Calculated properties

Within PBE, Ba1 Ni10 Zr1 [P6/mmm] (+2% (0001) biaxial strain) is found to have a computed band gap of 0.00 eV.

chalcopyrite LiInSe2 [I-42d] was studied in PBE0@PBE, where its computed smallest direct gap equals 3.136 eV. In the lab, LiInSe2 (Pna21) shows a band gap of 2.83 eV (298 K).

Hf1 O8 Ti3 [C222] was studied in PBEsol+U, where its computed smallest direct gap equals 2.800 eV.

Within PBE+D3(BJ), Nb1 O4 W1 [P6̄m2] is found to have a density of states within about 0.2 eV of the Fermi level of 0.436 states/eV per atom.

HfZr2GeO8 [Amm2] was studied in LAK (remark: doubtful: it includes the strain energy of another functional's geometry), where its energy of formation equals -3.21 eV/atom.

Within PBE, Al1 N5 Sc4 [C2/m] (+3% (010) biaxial strain, out-of-plane dimension fixed) is found to have a hole mass (harmonic mean over directions) of 0.406 m_e, an energy relative to the unstrained cell of 28.54 meV/atom and a mean in-plane stress, positive in tension of 13.25 GPa.

Al4 C5 Hf1 Zr1 [R3m] was studied in rSCAN, where its density of states within about 0.4 eV of the Fermi level equals 0.147 states/eV per atom.

Li3VO4 [Pnma] was studied in LAK, where its computed smallest direct gap equals 4.436 eV. When Li3VO4 (Pmn21) is measured, the optical gap is 3.87 eV (single crystal, UV-visible transmission edge).